crystal	space group	case	functional	remark	result	experimental value
2H-WS$_{2}$	P6$_{3}$/mmc	-	GLLB-SC	-	hole effective mass m$_{h}$* harmonically averaged over directions 0.693 m₀	WS2 (single layer, P63/mmc): hole mass = 0.4 m_e (monolayer, film, 110 K, ARPES)
Ag$_{2}$CdSiTe$_{4}$	I$\bar{4}$2m	-	MS-PBEl	-	hole effective mass m$_{h}$* harmonically averaged over directions 0.179 m₀	-
HfTi$_{2}$SiO$_{8}$	Imm2	-	DFT (PBEsol)	-	hole effective mass m$_{h}$* harmonically averaged over directions 1.924 m₀	-
BaBi2B2O7	R32	-	hybrid DFT (HSE06)	-	hole effective mass m$_{h}$* harmonically averaged over directions 1.134 m₀	-
Al$_{3}$GaTe$_{10}$	P1	-	TASK	doubtful	hole effective mass m$_{h}$* harmonically averaged over directions 0.402 m₀	-
Re2S3Se	P-1	sheet, 2 layers	DFT-LDA	-	hole effective mass m$_{h}$* harmonically averaged over directions 1.603 m₀	-
CsLiTeBr4Cl2	C2	-	mBEEF	doubtful: the cell isn't fully relaxed	hole effective mass m$_{h}$* harmonically averaged over directions 5.351 m₀; alloy formation enthalpy from the P312 parent compounds CsLiTeCl$_{6}$ and CsLiTeBr$_{6}$ -1.687 meV per atom	-
GaAlNSb	Cc	-	optB88-vdW	doubtful	hole effective mass m$_{h}$* harmonically averaged over directions 1.561 m₀	-
Al$_{2}$Te$_{5}$	I4/m	-	r2SCAN+D3(BJ)	doubtful	hole effective mass m$_{h}$* harmonically averaged over directions 0.444 m₀	-
Mg$_{2}$PbSiP$_{4}$	I$\bar{4}$	-	DFT (PBEsol)	-	hole effective mass m$_{h}$* harmonically averaged over directions 0.297 m₀; G$_{VRH}$ 26.64 GPa; VRH Young's modulus 70.08 GPa; highest phonon frequency at q = 0 for the cell used in the calculation 459.2 cm^-1; alloy formation enthalpy from the I$\bar{4}$2d parent compounds MgSiP$_{2}$ and MgPbP$_{2}$ 2.895 meV per atom; isotropic Poisson ratio (VRH) 0.315	-
Be$_{6}$CdHgS$_{8}$	F$\bar{4}$3m	-	MVS	-	hole effective mass m$_{h}$* harmonically averaged over directions 0.578 m₀	-
ScCuSeS	Cm	-	DFT (PBEsol)	-	hole effective mass m$_{h}$* harmonically averaged over directions 0.324 m₀; G$_{VRH}$ 36.78 GPa; VRH Young's modulus 96.80 GPa; highest phonon frequency at q = 0 for the cell used in the calculation 346.9 cm^-1; alloy formation enthalpy from the P3m1 parent compounds ScCuSe$_{2}$ and ScCuS$_{2}$ 0.934 meV per atom; isotropic Poisson ratio (VRH) 0.316	-
CaSn$_{2}$S$_{5}$	Pmmn	2D form, 2 layers	rVV10	-	hole effective mass m$_{h}$* harmonically averaged over directions 0.709 m₀	-
Rb2CaH4	I4/mmm	-	r2SCAN+rVV10	-	hole effective mass m$_{h}$* harmonically averaged over directions 1.687 m₀	-
CuCd$_{2}$GaS$_{4}$	I$\bar{4}$2m	-	DFT (r2SCAN)	-	hole effective mass m$_{h}$* harmonically averaged over directions 0.676 m₀	-
BaReF$_{6}$	R$\bar{3}$m	-	r2SCAN+rVV10	doubtful	hole effective mass m$_{h}$* harmonically averaged over directions 8.757 m₀	-
BiSeBr	P3m1	-	rVV10	-	hole effective mass m$_{h}$* harmonically averaged over directions 0.828 m₀	-
Sr$_{4}$SiGe$_{3}$F$_{4}$	Pm	-	DFT (r2SCAN)	-	hole effective mass m$_{h}$* harmonically averaged over directions 0.949 m₀; alloy formation enthalpy from the R$\bar{3}$m parent compounds SrGeF and SrSiF 2.172 meV per atom	-
MgBePbGeP$_{4}$	I$\bar{4}$	-	hybrid DFT (HSE06)	-	hole effective mass m$_{h}$* harmonically averaged over directions 0.252 m₀; alloy formation enthalpy from the I$\bar{4}$ parent compounds MgBePb$_{2}$P$_{4}$ and MgBeGe$_{2}$P$_{4}$ -12.92 meV per atom	-
MgCd$_{3}$HgSeTe$_{4}$	P1	-	TASK	-	hole effective mass m$_{h}$* harmonically averaged over directions 0.325 m₀	-
AgGaSTe	Cc	-	DFT (PBEsol)	-	hole effective mass m$_{h}$* harmonically averaged over directions 0.168 m₀; G$_{VRH}$ 19.58 GPa; VRH Young's modulus 52.83 GPa; isotropic Poisson ratio (VRH) 0.349; longitudinal sound velocity v$_{l}$ (polycrystalline) 3.887 km/s	-
Cu$_{2}$Al$_{2}$SeTe$_{3}$	Cm	-	DFT (PBEsol)	doubtful: the gap is so narrow that the bands may be inverted	hole effective mass m$_{h}$* harmonically averaged over directions 0.461 m₀	-
ZnS2C2O6F6	R-3	sheet, 2 layers	r2SCAN+D3(BJ)	-	hole effective mass m$_{h}$* harmonically averaged over directions 1.776 m₀	-
Ca2HgBr6	C2/m	sheet, 1 layer	rVV10	-	hole effective mass m$_{h}$* harmonically averaged over directions 1.057 m₀	-
BaCuAs	P213	-	DFT (PBEsol)	-	hole effective mass m$_{h}$* harmonically averaged over directions 0.735 m₀; G$_{VRH}$ 18.07 GPa; VRH Young's modulus 48.68 GPa; single-crystal elastic constant C11 64.43 GPa; single-crystal elastic constant C12 47.36 GPa	-
KNaMnH$_{6}$	F$\bar{4}$3m	-	mTASK	doubtful	hole effective mass m$_{h}$* harmonically averaged over directions 2.439 m₀	-
Hf$_{2}$ZrNi$_{2}$Pd$_{2}$As$_{4}$	Fmm2	-	DFT (r2SCAN)	-	hole effective mass m$_{h}$* harmonically averaged over directions 0.309 m₀; alloy formation enthalpy from the I$\bar{4}$2m parent compounds Hf$_{2}$ZrNi$_{4}$As$_{4}$ and Hf$_{2}$ZrPd$_{4}$As$_{4}$ 8.837 meV per atom	-
BiAs$_{3}$S$_{6}$	P2$_{1}$/m	-	rVV10	-	hole effective mass m$_{h}$* harmonically averaged over directions 0.890 m₀	-
Zr2N2O	I4/mmm	-	hybrid DFT (HSE06)	doubtful	hole effective mass m$_{h}$* harmonically averaged over directions 0.714 m₀	-
Pb4Sn4Te5Se3	Cm	-	rev-vdW-DF2	-	hole effective mass m$_{h}$* harmonically averaged over directions 0.138 m₀	-
MgCd3Zn2S6	Cm	-	DFT (PBEsol)	-	hole effective mass m$_{h}$* harmonically averaged over directions 0.447 m₀	-
Rb$_{2}$NaRhCl$_{6}$	P$\bar{3}$m1	-	DFT (PBEsol)	-	hole effective mass m$_{h}$* harmonically averaged over directions 3.335 m₀; G$_{VRH}$ 6.78 GPa; VRH Young's modulus 16.88 GPa; single-crystal elastic constant C11 27.25 GPa; single-crystal elastic constant C12 8.09 GPa	-